Ca3Ga3TaSi2O14 (space group P321) by r2SCAN → ρ_calc 4.63 g cm⁻³, energy relative to the most stable decomposition products 4 meV atom⁻¹, crystal binding energy relative to isolated atoms 6.03 eV per atom; vs measured: density 4.63 g/cm³ (langasite type, single crystal, 298 K)
Zn2GeSe4 (space group I-42m) by DD-RSH-CAM with spin-orbit coupling → computed minimum direct energy gap less the fundamental gap with the dielectric-dependent range-separated hybrid DD-RSH-CAM 0.01 eV
Sc4OsPt3(103) surface (space group P4/mmm) by r2SCAN → E_vac − EF 3.73 eV
Cu2TiTe3 (space group C2/m) by r2SCAN → cell volume per atom 23.7 Å³ per atom; vs measured: volume 22.98 Å³/atom (diffraction)
Nb3Cr3N (space group Fd-3m) by r2SCAN → B0 214 GPa
Ag2CuSbSe4 (space group I-4) by r²SCAN+rVV10 → formation energy per atom -0.15 eV per atom
Mg2In2TeS4 (space group P-3m1) by HSE06+D3 → net magnetization 0.00 μB/atom
SmNbB4(010) surface (space group Cmmm) by r2SCAN → surface energy γ 2.28 J/m^2
Cu3Ir4O12 (space group Im-3) by r2SCAN (remark: the magnetic order is undecided) → maximum local magnetic moment 0.43 μ_B, volume magnetization μ0M 0.30 T, absolute value of the spin polarization at EF 10 %, energetic preference for ferromagnetism over the lowest-lying alternative ordering 0.0 meV per magnetic atom
Co2Ni (space group Pnma) by r2SCAN → rigidity modulus 98 GPa, Young's modulus (Y) 255 GPa
Zr3V3N (space group Fd-3m) by r2SCAN → net magnetization 0.01 μB/atom
Mg2IrCu3 (space group R-3m), pair: Cu Ir by a learned potential, in random cells that it relaxed and DFT didn't → chemical ordering energy from an ML potential on its own optimized structures, without DFT reoptimization 30 meV atom⁻¹